- Cs2Ca2PAs in P4mm, La substituting for Ca, 1 in 8: HSE06 calculated largest spacing between adjacent energy levels near the Fermi level 2.072 eV, calculated HOMO-LUMO energy gap ΔEHL 0.000 eV
- trigonal CdZnTe2 in P3m1, As_Te defect (next to 1 Cd and 3 Zn), 1 in every 18 substituted: HSE06 calculated largest spacing between adjacent energy levels near the Fermi level 1.610 eV, calculated HOMO-LUMO energy gap ΔEHL 0.000 eV
- WMoS4, S_Mo[0] defect in a sheet, 24-atom supercell: HSE06 calculated largest spacing between adjacent energy levels near the Fermi level 0.774 eV, calculated HOMO-LUMO energy gap ΔEHL 0.679 eV
- monoclinic SnSi6Ge7 in Cm: MS1 calculated largest spacing between adjacent energy levels near the Fermi level 0.708 eV, calculated HOMO-LUMO energy gap ΔEHL 0.708 eV
- anatase titanium(IV) oxide: DD-PBE0 calculated largest spacing between adjacent energy levels near the Fermi level 3.668 eV, calculated HOMO-LUMO energy gap ΔEHL 3.668 eV; vs observed: band gap 3.2 eV (anatase)
- monoclinic Ba5Sb4 in P21/c, Pb_Sb defect (7-fold site), 1 in every 16 substituted: DSH calculated largest spacing between adjacent energy levels near the Fermi level 0.760 eV, calculated HOMO-LUMO energy gap ΔEHL 0.760 eV, total magnetization of the cell 1 μ_B
- orthorhombic strontium thioaluminate (SrAl2S4) in Cccm, O_i[0] defect, 28-atom supercell: HSE06 calculated largest spacing between adjacent energy levels near the Fermi level 4.338 eV, calculated HOMO-LUMO energy gap ΔEHL 4.338 eV
- Ruddlesden-Popper Ba2ZrO4 in I4/mmm, Pb_Zr defect, 1 in every 5 substituted: r2SCAN+rVV10 calculated largest spacing between adjacent energy levels near the Fermi level 3.600 eV, calculated HOMO-LUMO energy gap ΔEHL 3.600 eV
- monoclinic Rb2KTlBr4 in P2/m, V_Br[0] defect (next to 2 K, 3 Rb and 1 Tl), 32-atom supercell: HSE06 calculated largest spacing between adjacent energy levels near the Fermi level 3.264 eV, calculated HOMO-LUMO energy gap ΔEHL 0.860 eV, total magnetization of the cell 1 μ_B, largest on-site spin moment 0.113 μ_B
- monoclinic PbSn3S4 in Pm, V_S[0] defect (site 2 of 4), 32-atom supercell: r2SCAN0 calculated largest spacing between adjacent energy levels near the Fermi level 1.700 eV, calculated HOMO-LUMO energy gap ΔEHL 1.700 eV
- tolovkite (IrSbS) in P213, Br substituting for S, 1 in 8: DSH (remark: doubtful) calculated largest spacing between adjacent energy levels near the Fermi level 1.496 eV, total magnetization of the cell 0.250 μ_B, largest on-site spin moment 0.050 μ_B
- orthorhombic Ag2TeS2Se in Cmc21, As_Se defect, 1 in every 4 substituted: HSE06 calculated largest spacing between adjacent energy levels near the Fermi level 1.248 eV, calculated HOMO-LUMO energy gap ΔEHL 0.000 eV
- monoclinic Ag2HgSiSe2Te2 in C2, Li_Hg defect, 1 in every 4 substituted: HSE06 calculated largest spacing between adjacent energy levels near the Fermi level 0.891 eV, calculated HOMO-LUMO energy gap ΔEHL 0.000 eV
- monoclinic Rb4AuICl2 in P2/m: HSE06 calculated largest spacing between adjacent energy levels near the Fermi level 3.713 eV, calculated HOMO-LUMO energy gap ΔEHL 3.713 eV
- B20 RuGe: HSE06 calculated largest spacing between adjacent energy levels near the Fermi level 0.629 eV, calculated HOMO-LUMO energy gap ΔEHL 0.629 eV; vs observed: band gap 0.15 eV (B20 cubic, ceramic, electrical resistivity)
- monoclinic HfCl2Br2 in P2/c, Bi_Hf defect, 1 in every 6 substituted: HSE06+D3(BJ) calculated largest spacing between adjacent energy levels near the Fermi level 3.570 eV, calculated HOMO-LUMO energy gap ΔEHL 0.626 eV, total magnetization of the cell 1 μ_B, largest on-site spin moment 0.205 μ_B
- cubic CaGd2O4 in Fd-3m: r²SCAN calculated largest spacing between adjacent energy levels near the Fermi level 3.960 eV, calculated HOMO-LUMO energy gap ΔEHL 3.960 eV
- orthorhombic Cd4SSe2Te in Amm2, Te_i[0] defect, 32-atom supercell: r²SCAN calculated largest spacing between adjacent energy levels near the Fermi level 0.258 eV, calculated HOMO-LUMO energy gap ΔEHL 0.258 eV
- monoclinic CdBiS2Cl in C2/m: HSE06 calculated largest spacing between adjacent energy levels near the Fermi level 2.606 eV, calculated HOMO-LUMO energy gap ΔEHL 2.606 eV
- molybdic anhydride-II in P21/m, Bi_Mo defect, 1 in every 8 substituted: SOGGA11 (remark: doubtful) calculated largest spacing between adjacent energy levels near the Fermi level 1.275 eV; vs observed: undoped MoO3 (Pnma): band gap 2.8 eV (powder, diffuse reflectance)
- BiGaO3 in P21/c, Mg substituting for Ga, 1 in 8: WC calculated largest spacing between adjacent energy levels near the Fermi level 2.707 eV, calculated HOMO-LUMO energy gap ΔEHL 0.266 eV
- trigonal NaCaLaF6 in P3: DD-r2SCANH calculated largest spacing between adjacent energy levels near the Fermi level 12.79 eV, calculated HOMO-LUMO energy gap ΔEHL 12.79 eV
- zinc orthosilicate-V in Imma, Au_Si defect, 1 in every 4 substituted: HSE06 calculated largest spacing between adjacent energy levels near the Fermi level 1.889 eV, calculated HOMO-LUMO energy gap ΔEHL 1.211 eV, total magnetization of the cell 1 μ_B, largest on-site spin moment 0.348 μ_B; vs observed: undoped Zn2SiO4 (willemite, R-3): band gap 5.4 eV
- cubic Ba2CdPoO6 in Fm-3m, Cl_O defect, 1 in every 24 substituted: r2SCAN+rVV10 calculated largest spacing between adjacent energy levels near the Fermi level 1.415 eV, calculated HOMO-LUMO energy gap ΔEHL 0.000 eV
- Hf4ZrSSe9 in P3m1, neutral Zr-on-Hf antisite (site 2 of 4), 45-atom cell: rVV10 calculated largest spacing between adjacent energy levels near the Fermi level 0.395 eV, calculated HOMO-LUMO energy gap ΔEHL 0.395 eV
- monoclinic MgCd4S3Se2 in Cm, Pb_Cd defect (site 4 of 4), 1 in every 16 substituted: GW (G₀W₀@r2SCAN) calculated largest spacing between adjacent energy levels near the Fermi level 2.021 eV, calculated HOMO-LUMO energy gap ΔEHL 2.021 eV
- monoclinic CsSrN9 in C2/c, S_N defect (site 2 of 5), 1 in every 36 substituted: HSE06 calculated largest spacing between adjacent energy levels near the Fermi level 2.652 eV, calculated HOMO-LUMO energy gap ΔEHL 2.652 eV, total magnetization of the cell 1 μ_B, largest on-site spin moment 0.221 μ_B
- double perovskite Sr2AlTaO6 in Fm-3m: mBEEF calculated largest spacing between adjacent energy levels near the Fermi level 4.112 eV, calculated HOMO-LUMO energy gap ΔEHL 4.112 eV
- fergusonite LuNbO4 in C2/c: RS-DDH calculated largest spacing between adjacent energy levels near the Fermi level 5.592 eV, calculated HOMO-LUMO energy gap ΔEHL 5.592 eV
- orthorhombic barium silicide (BaSi2) in Pnma, Cd_Si defect (site 1 of 3), 1 in every 16 substituted: HSE06 calculated largest spacing between adjacent energy levels near the Fermi level 0.580 eV, calculated HOMO-LUMO energy gap ΔEHL 0.580 eV; vs observed: undoped BaSi2 (Pnma): band gap 1.3 eV
- two-layer pseudowollastonite (CaSiO3) in C2/c, Sr substituting for Ca (site 2 of 2), 1 in 6: AM05 calculated largest spacing between adjacent energy levels near the Fermi level 4.899 eV, calculated HOMO-LUMO energy gap ΔEHL 4.899 eV
- orthorhombic TiHf2NbO8 in Cmmm, Li_i[0] defect, 24-atom supercell: r²SCAN (remark: doubtful) calculated largest spacing between adjacent energy levels near the Fermi level 2.591 eV